Computed values

HSE06 run on copper germanium sulfide (space group Imm2), at 5 GPa finished: theoretical E_g (direct) = 0.868 eV; vs experiment: Cu2GeS3 (Cc) at ambient pressure: band gap = 1.65 eV (powder, 295 K, quantum-efficiency edge)
HSEsol run on bismuth sulfobromide (space group P3m1) finished: theoretical E_g (direct) = 2.295 eV; vs experiment: BiSBr (Pnma): smallest direct gap = 2.03 eV (film, photothermal deflection spectroscopy)
r2SCAN+D3(BJ) run on C7H9NO2Se (space group P1) finished: theoretical E_g (direct) = 4.377 eV
HSE06 run on tricalcium tungstate (space group P21/c) finished: theoretical E_g (direct) = 4.947 eV